| crystal | space group | case | method | computed smallest direct gap [eV] | experimental value |
|---|---|---|---|---|---|
| AlBN2 | P3m1 | - | GW (G0W0 from PBE) | 6.495 | - |
| Ga3AlP4 | Amm2 | at a pressure of 4.5 GPa | HSE06@PBE | 2.201 | - |
| CaZnSeTe | P3m1 | - | DFT (PBEsol) | 1.434 | - |
| LuScZr2O7 | Imma | - | DFT (PBEsol) | 1.994 | - |
| ScInN2 | C2/m | - | r2SCANh | 2.554 | - |
| Ge4SSe2Te | Pm | -2.25% uniaxial deformation along [010], cell otherwise fixed | DFT-LDA | 0.601 | - |
| BST50 | Amm2 | - | DFT (PBE) | 2.513 | BaSrTi2O6 (alloy, Pm-3m): smallest direct gap = 3.96 eV (film, optical transmittance) |
| Cd2SeTe | Pmn21 | strained +4.5% in shear between [001] and [100] | DFT (PBEsol) | 0.304 | - |